Simulation summary

triclinic C18H4F4N4S4 (space group P-1)
functional: r²SCAN+D3(BJ)
V/N: 12.0 Å3/atom
measured: volume = 12.15 Å³/atom (93 K, diffraction)

VAl4 (space group Im-3m)
functional: DFT (LDA)
V/N: 19.0 Å3/atom

tetragonal Fe1 In5 Ru4 (space group P4/mmm), 10 GPa
functional: MS-PBEl
remark: doubtful
V/N: 15.6 Å3/atom

tetragonal Li10 P2 Se12 Si1 (space group P4_2mc), uniaxial strain ∥ [100]: -0.5%
functional: DFT (r2SCAN)
V/N: 22.5 Å3/atom